Calculated properties

AgO (space group R3m)
functional: PBEsol
density of states within about 0.4 eV of the Fermi level: 1.045 states/eV per atom

rutile TiO2 (space group P42/mnm)
functional: PBE+D3(BJ)-ATM
hole mass (harmonic mean over directions): 2.968 m_e
experimental value: TiO2 (anatase, I41/amd): hole mass 0.8 m_e

Ba2ZrTiO6 (space group P4/mmm), +1.5% shear strain between [001] and [100]
functional: rigid-ion Morse (force field)
energy relative to the unstrained cell: 0.978 meV/atom
shear stress: 1.518 GPa

tetragonal TlS (space group I4/mcm), at 2 GPa
functional: r2SCAN
volume: 25.2 Å³/atom
experimental value: TlS (I4/mcm) at ambient pressure: volume 25.76 Å³/atom (diffraction)

SiO2 (space group Pna21), +3% biaxial strain in the (001) plane, other dimensions held
functional: PBE
computed smallest direct gap: 5.451 eV
experimental value: unstrained SiO2 (P42/mnm): optical gap 8.75 eV (single crystal, 290 K, optical absorption threshold)

NiZrO3 (space group R-3)
functional: rigid-ion Morse (force field)
bulk modulus: 162 GPa

BaI2 (space group Pnma)
functional: r2SCAN
remark: without LO-TO splitting
highest zone-center phonon frequency: 104 cm-1

Pb3SSe2 (space group P-3m1)
functional: r2SCAN+rVV10
computed band gap: 0.00 eV

SbNbTe4 (space group Cmmm)
functional: PET-OMAD-S (machine-learned potential)
formation energy: 0.04 eV/atom

SnS2, two-dimensional (2D) nanosheet, +0.75% biaxial strain in its plane
functional: PET-OMat-S+D3(BJ) (machine-learned potential)
lowest optical phonon at the zone centre (negative if imaginary): 190.5 cm⁻¹

ordered W0.5Mo0.5 (space group Ama2), +3.6% biaxial strain in the (010) plane, other dimensions held
functional: optB88-vdW
density of states within about 0.2 eV of the Fermi level: 0.520 states/eV per atom

CdGa2O4 spinel, -0.5% biaxial strain in the (001) plane
functional: GFN1-xTB (tight binding)
volume: 12.3 Å³/atom

TaHf2NbGe4 (space group Pmmm)
functional: r2SCAN
formation energy: -0.29 eV/atom

orthorhombic FeB4
functional: PBEsol
lattice constant a: 4.479 Å
lattice constant b: 5.274 Å
lattice constant c: 2.992 Å
density: 4.655 g/cm³
mean distance to the nearest neighbour: 1.760 Å
shortest distance from Fe to its first shell of neighbours: 1.994 Å
experimental value: a = 4.579, b = 5.298, c = 2.999 Å (diffraction, on the paper's own axes)

CdCu (space group Amm2)
functional: LDA
computed band gap: 0.00 eV

CaCl2 (space group Fm-3m)
functional: GW (G0W0@PBE)
computed band gap: 7.55 eV
experimental value: CaCl2 (Pnnm): band gap 10.5 eV (single crystal, XPS and quantum yield)

wurtzite CdSe (space group P63mc), -1.2% biaxial strain in the (0001) plane
functional: bond-order (force field)
lowest optical phonon at the zone centre (negative if imaginary): 55.56 cm⁻¹

W6MoN7 (space group P-6m2), +2% biaxial strain in the (11-20) plane
functional: PBEsol
remark: doubtful
energy relative to the unstrained cell: 19.35 meV/atom

NbW2Mo (space group Imm2), +5.4% shear strain between [001] and [100]
functional: PET-OMAD-S (machine-learned potential)
energy relative to the unstrained cell: 12.64 meV/atom
shear stress: 4.759 GPa

ferroelectric orthorhombic HfO2, -2.4% biaxial strain in the (001) plane
functional: HSE06@PBE
computed smallest direct gap: 6.330 eV
experimental value: unstrained HfO2 (monoclinic, P21/c): smallest direct gap 5.61 eV (powder, 300 K, diffuse reflectance)

ordered MoS0.5Se1.5 (space group P3m1)
functional: HSE06@PBE
computed band gap: 1.11 eV

GeSb2S4 (space group I-4m2)
functional: PBEsol
remark: without LO-TO splitting
highest zone-center phonon frequency: 223 cm-1

MoPt2 (space group Immm), +1.5% shear strain between [001] and [010]
functional: CHGNet 0.3.0 (machine-learned potential)
energy relative to the unstrained cell: 0.195 meV/atom
shear stress: 0.361 GPa

In2AlPAs2 (space group I-4m2)
functional: LDA
lowest optical phonon at the zone centre (negative if imaginary): 59.51 cm⁻¹

paraelectric LiTaO3, -1.5% uniaxial strain along [1-100]
functional: SevenNet-l3i5 (machine-learned potential)
energy relative to the unstrained cell: 1.685 meV/atom
uniaxial stress, positive in tension: -3.271 GPa

InScS3 (space group P63/mmc)
functional: PBEsol
lowest optical phonon at the zone centre (negative if imaginary): 41.91 cm⁻¹

TaWSe4 (space group P-6m2), +1.5% biaxial strain in the (0001) plane
functional: rev-vdW-DF2
volume: 21.9 Å³/atom

YInN2 (space group R-3m)
functional: PBEsol
remark: without LO-TO splitting
highest zone-center phonon frequency: 544 cm-1

Heusler TaRu2Al (space group Fm-3m), at 5 GPa
functional: PBE
remark: without LO-TO splitting
highest zone-center phonon frequency: 306 cm-1

monoclinic WO3 (space group P21/c), +2.4% biaxial strain in the (100) plane
functional: PBEsol
remark: doubtful
lattice constant a: 7.509 Å
lattice constant b: 7.678 Å
strain normal to the (100) plane: -1.438 %
experimental value: WO3 (monoclinic, P21/c): a = 7.297, b = 7.528, c = 7.68 Å (powder, P21/n setting, XRD Rietveld refinement, on the paper's own axes)

AgCuIn (space group R3m)
functional: LAK
computed band gap: 0.00 eV

Hf2Mo3N5 (space group R-3m)
functional: RPBE
remark: doubtful: it includes the strain energy of another functional's geometry
formation energy: -0.70 eV/atom